Compound, Space group, System, Theory, Theoretical band-gap energy [eV], measured
rhombohedral Al4C3, R-3m, +4.5% biaxial strain in the (11-20) plane, r2SCANh, 1.83, "unstrained Al4C3 (R-3m): band gap = 2.3 eV (single crystal, optical absorption)"
tetragonal rutile SnO2, -, -, TASK, 2.61, band gap = 3.47 eV (298 K)